Computed values

CrO (chromium monoxide) in P42/mmc, -2.4% isotropic strain within the (001) plane by r2SCAN -> volume 11 Å³ per atom
molybdenum indium carbide Mo2In2C in P63/mmc by BEEF-vdW -> volume 17 Å³ per atom
Cu4IrNiAl6 in P4mm by r²SCAN+rVV10 -> volume 13 Å³ per atom
CuAu-ordered CuInS2 in P-4m2, -0.5% uniaxial strain along [110] by rMS-RPBEl -> volume 22 Å³ per atom; vs experiment: unstrained CuInS2 (I-42d): volume 21.04 Å³/atom (diffraction)
lanthanum iridium cobalt oxide LaIrCoO6 in P312, under 2 GPa pressure by r2SCAN -> volume 13 Å³ per atom
Hf2ScN in P63/mmc by r2SCAN -> volume 18 Å³ per atom
gamma-CuBr in F-43m by GFN1-xTB (tight binding) -> volume 25 Å³ per atom; vs experiment: volume 23.09 Å³/atom (diffraction)
Ag15P4S16Cl3 in I-43d, +1.5% isotropic strain within the (110) plane by r²SCAN+D3(BJ) (remark: doubtful: the cells may differ in a second way, such as a distortion that only some of them made, so their differences needn't come from the stated change) -> volume 21 Å³ per atom; vs experiment: unstrained Ag15P4S16Cl3 (I-43d): volume 21.49 Å³/atom (diffraction)
intermetallic FeGaAl in I4mm by r2SCAN -> volume 12 Å³ per atom
intermetallic MgAu2Ga in Fm-3m by MS1 -> volume 17 Å³ per atom; vs experiment: MgAu2Ga (P63/mmc): volume 17.91 Å³/atom (297 K, diffraction)
Al4GaP4Sb in R3m by GFN1-xTB (tight binding) -> volume 22 Å³ per atom
intermetallic TiRuPtAl in I-4m2 by SevenNet-0 (machine-learned potential) (remark: doubtful: it relaxed to a cell whose proportions differ from the given one's by over 8%) -> volume 15 Å³ per atom